How well do first-principles methods describe GeSe (Pnma)?

Band gap: lab: 1.1 eV (orthorhombic, indirect) | calculated: PBEsol 0.32 eV; PBE 0.39 eV
Volume: lab: 22.91 Å³/atom (diffraction) | calculated: PBEsol 21.67 Å³/atom; PET-OMAD-S (machine-learned potential) 21.8 Å³/atom
Direct gap: lab: 1.15 eV (smallest direct gap, single crystal, room-temperature absorption); 1.21 eV (smallest direct gap, orthorhombic layered, 300 K, photoreflectance) | calculated: PBEsol 0.85 eV; PBE 0.91 eV